{"compound": "MoNi6Zn", "space_group": "P4/mmm, tetragonal", "method": "MACE-MPA-0 (machine-learned potential)", "minimum optical phonon frequency ω_min at the Γ point (imaginary modes negative) [1/cm]": 126.4}
{"compound": "Mo3Co", "space_group": "Pm-3n", "method": "PBEsol", "calculated band gap [eV]": 0.00}
{"compound": "MgZrIrMn", "space_group": "F-43m", "method": "PBEsol", "net spin moment [μ_B/atom]": 0.79}
{"compound": "CrInO2", "space_group": "R-3m, rhombohedral", "method": "PBEsol", "polycrystalline transverse sound velocity [km/s]": 2.978, "elastic Debye temperature θ_D [K]": 426.2}
{"compound": "CuHfW", "space_group": "P4/nmm, tetragonal", "method": "r2SCAN", "bulk modulus B [GPa]": 185}
{"compound": "HgSeTeZn", "space_group": "P3m1, trigonal", "method": "vdW-DF3-opt1", "calculated band gap [eV]": 0.00}
{"compound": "BaPdSi2Sn", "space_group": "I4mm, tetragonal", "system": "+3% shear strain between [001] and [110]", "method": "HSE06", "near-Fermi-level density of states (DOS, window half-width ≈ 0.2 eV) [states/eV per atom]": 0.306, "strain energy [meV per atom]": 3.017, "tangential stress [GPa]": 1.418}
{"compound": "fluorite-type CoSi2", "space_group": "Fm-3m", "system": "-2% uniaxial strain along [111]", "method": "rVV10", "near-Fermi-level density of states (DOS, window half-width ≈ 0.2 eV) [states/eV per atom]": 0.360, "average Fermi velocity [10⁵ m/s]": 7.158, "strain energy [meV per atom]": 4.171, "σ_uniaxial (tensile > 0) [GPa]": -4.899}
{"compound": "β-O2Pt", "space_group": "Pnnm, orthorhombic", "method": "r2SCAN", "bulk modulus B [GPa]": 235, "measured": "O2Pt (Pa-3): bulk modulus 314 GPa"}
{"compound": "BaFeCoP2", "space_group": "I-4m2", "method": "HSE06", "near-Fermi-level density of states (DOS, window half-width ≈ 0.2 eV) [states/eV per atom]": 0.240, "shear modulus (VRH average) [GPa]": 72.92, "E_Hill [GPa]": 177.1, "elastic stiffness constant C11 [GPa]": 241.5, "elastic stiffness constant C12 [GPa]": 47.45, "elastic stiffness constant C13 [GPa]": 57.21}
{"compound": "CdSi", "space_group": "Cmcm, orthorhombic", "method": "r2SCAN+SOC", "enthalpy of formation [eV per atom]": 0.28}
{"compound": "Ca3NbO4", "space_group": "P2/c, monoclinic", "system": "on the lattice of Ca3VO4", "method": "PBEsol+DMFT", "long-time d-shell moment in the paramagnet (maximum over sites) [μ_B]": 0.720, "largest instantaneous d-shell moment m_inst [μ_B]": 1.777, "mass enhancement factor": 2.419}
{"compound": "AgBaCuSi", "space_group": "R3m, rhombohedral", "method": "WC", "near-Fermi-level density of states (DOS, window half-width ≈ 0.2 eV) [states/eV per atom]": 0.427, "average Fermi velocity [10⁵ m/s]": 5.795}
{"compound": "Cu2Hg2Ga2TeS5", "space_group": "P1", "method": "PBEsol", "enthalpy of formation [eV per atom]": -0.39}
{"compound": "H6RuSr2", "space_group": "Fm-3m, cubic", "system": "+3% biaxial strain in the (001) plane, other dimensions held", "method": "r2SCAN", "strain energy [meV per atom]": 8.595, "mean in-plane stress (negative in compression) [GPa]": 3.554}
{"compound": "BiCaNa", "space_group": "F-43m, cubic", "method": "LDA", "hole eff. mass (directional harmonic avg.) [m_e]": 1.693, "shear modulus (VRH average) [GPa]": 15.02, "E_Hill [GPa]": 38.44, "elastic stiffness constant C11 [GPa]": 50.46, "elastic stiffness constant C12 [GPa]": 18.43}